First-principles data

DFT-r2SCAN gives the (01-11) surface plane of intermetallic Ti2W (space group P-3m1) a WF of 4.50 eV. DFT-r2SCAN gives intermetallic Fe4Zn (space group I4/m) a D_calc of 7.90 g/cm³, a formation energy with respect to competing phases of 31 meV per atom, a cohesive energy of 4.00 eV atom⁻¹ and a total density of states (TDOS) at E_F of 0.57 per eV per atom. DFT-r2SCAN gives the (111) surface plane of Ca16TiSi7O32 (space group P1) a surface formation energy of 0.94 J m⁻². r2SCAN+rVV10 gives the (111) surface of NbZnGa2 (space group P4/mmm) a WF of 4.58 eV. DFT-HSE06 gives Y2Mo4O15 (space group P21/c) a V/N of 16.2 A^3/atom. In the lab, it shows a volume of 15.79 Å³/atom (293 K, diffraction). DFT-r2SCAN predicts that intermetallic V6ReGa (space group Pm-3) has a heat of formation of -0.25 eV atom⁻¹. DFT-r2SCAN gives the (001) surface plane of Ca3AlN3 (calcium aluminum nitride) (space group P21/c) a surface formation energy of 1.09 J m⁻². DFT-r2SCAN gives Zn3P2S8 (space group P-4n2) a heat of formation of -0.58 eV atom⁻¹.